DFT results

- CdI2-type platinum(IV) selenide: vdW-DF-cx electronic density of states at the Fermi level N(EF) 0.240 states/eV per atom, avg. Fermi velocity vF 3.533 10⁵ m/s, shear modulus (VRH average) 32.73 GPa, Young's modulus (Voigt–Reuss–Hill average) 82.81 GPa, elastic constant C11 170.1 GPa, elastic constant C12 61.31 GPa
- Hg2ClI (I4mm): r²SCAN+D3(BJ) lowest q = 0 optical phonon frequency ν_opt (minus sign if imaginary) 33.04 cm⁻¹
- Al4RhRu3 (No. 229): PBE Hill-averaged Poisson ratio 0.279, aggregate compressional wave velocity VP 6.596 km s⁻¹, transverse acoustic velocity vT in polycrystalline form 3.654 km s⁻¹, θD^el 508.7 K
- rutile tin(IV) oxide, (110) biaxial strain, ε = -2%: PBEsol (remark: without LO-TO splitting) highest phonon wavenumber at q = 0 (without LO–TO splitting) 784 cm⁻¹ [measured: unstrained SnO2 (P42/mnm): highest zone-centre phonon = 781 cm⁻¹ (Raman)]
- CsPbSnI5 (Fmmm): PET-MAD-S 1.6 (machine-learned potential) volume per atom 43 Å³/atom
- BiSbTe3 (R3m), +1.5% uniaxial strain along [11-20]: PBE+D3(BJ) strain energy 1.117 meV per atom, uniaxial stress (tension positive) 0.732 GPa
- Nb2ZnCdS7 (No. 5), (001) biaxial strain, ε = +0.75%: PBEsol volume per atom 23 Å³/atom
- WMo (Cmmm), +4.5% biaxial strain in the (010) plane: CHGNet 0.3.0 (machine-learned potential) (remark: without LO-TO splitting) highest phonon wavenumber at q = 0 (without LO–TO splitting) 118 cm⁻¹
- PtRbCsI6 (No. 216), (111) biaxial strain, ε = -2.4%: CHGNet 0.3.0 (machine-learned potential) strain energy 2.267 meV per atom, average in-plane normal stress (+ tensile, − compressive) -0.378 GPa
- NbHfPb2O6 (No. 123): PBE a 4.116 Å, cell length c 8.251 Å, density 9.286 g/cm3, mean nearest-neighbor separation 2.219 Å, shortest bond length from O to its first coordination sphere 2.029 Å, distance from O to its farthest first-shell neighbor 2.096 Å
- CuZnNi2 (No. 225): PBEsol volume per atom 11 Å³/atom
- NbScSr2O6 (No. 139): PBEsol0 calculated energy band gap 4.9 eV